First-principles data

Compound; Symmetry; System; Method; Result; observed
zinc-blende BP; F-43m; -2.4% uniaxial strain along [001], other dimensions held; SCAN0; "theoretical smallest direct gap 5.064 eV; strain energy per atom 8.266 meV atom⁻¹; σ_uniaxial (tensile > 0) -9.510 GPa"; BP (F-43m): smallest direct gap = 4.25 eV (film, photo- and electroreflectance)
LiZnSBr; P3m1, trigonal; using the LiCdSBr cell parameters; HSE06 hybrid DFT; theoretical smallest direct gap 2.775 eV; -
B1 indium mononitride; -; -0.8% isotropic strain within the (110) plane; rSCAN; theoretical smallest direct gap 1.306 eV; unstrained InN (P63mc): band gap = 0.7 eV (approximate)
calcium lead sulfide Ca3PbS4; P4/mmm, tetragonal; -; HISS; theoretical smallest direct gap 1.891 eV; -
herzenbergite (stannous sulfide); -; -2.25% strain along [010], no Poisson relaxation; HSE06 hybrid DFT; "theoretical smallest direct gap 1.561 eV; strain energy per atom 3.219 meV atom⁻¹; σ_uniaxial (tensile > 0) -1.856 GPa"; unstrained SnS (orthorhombic, Pnma): smallest direct gap = 1.3 eV (bulk)
sodium radium phosphide Na4RaP2; R-3m, rhombohedral; uniaxial strain ∥ [1-100]: -2%; N12-SX; "theoretical smallest direct gap 1.401 eV; strain energy per atom 2.089 meV atom⁻¹; σ_uniaxial (tensile > 0) -1.301 GPa"; -
cadmium zinc sulfide CdZnS2; P-4m2, tetragonal; -; HSE06 hybrid DFT; theoretical smallest direct gap 2.562 eV; -
magnesium lanthanum silver phosphide MgLaAgP2; P3m1, trigonal; -; WC; theoretical smallest direct gap 1.391 eV; -
Li2O (dilithium oxide); Pnma, orthorhombic; uniaxial strain ∥ [100]: +1.6%; GLLB-SC; theoretical smallest direct gap 9.578 eV; -
barium hafnium selenide BaHfSe3; P-1, triclinic; -; HSE06 hybrid DFT; theoretical smallest direct gap 0.914 eV; -
yttrium indium gallium nitride YIn3GaN5; R3m, rhombohedral; using the ScIn3GaN5 cell parameters; r2SCAN+rVV10; theoretical smallest direct gap 0.789 eV; -
Ga4AlP4As; Imm2, orthorhombic; +0.8% isotropic strain within the (010) plane; DD-r2SCANH; theoretical smallest direct gap 2.223 eV; -
strontium hafnium sulfide Sr2HfS4; Pbam, orthorhombic; uniaxial strain ∥ [010]: -0.5%; HSE06 hybrid DFT; theoretical smallest direct gap 2.407 eV; -
cadmium mercury zinc sulfide Cd2HgZnS4; R3m, rhombohedral; uniaxial strain ∥ [1-100]: +1%; GW (G0W0@r2SCAN); theoretical smallest direct gap 1.463 eV; -
RbCdYBr5Cl; P1, triclinic; uniaxial strain ∥ [001]: -1%; DD-PBE0; theoretical smallest direct gap 6.141 eV; -
scandium gallium nitride Sc2GaN3; C2/m, monoclinic; -; BEEF-vdW; theoretical smallest direct gap 1.209 eV; -